DFT results

tetragonal CdO [No. 129] by HSE06+SOC → computed bandgap 0.00 eV [experimental value: CdO (Fm-3m): band gap 0.84 eV (100 K, thermoreflectance)]
Mg2HgIn2Ga [Pm], on the lattice of Mg2HgIn2Pb by DFT-LDA → computed bandgap 0.00 eV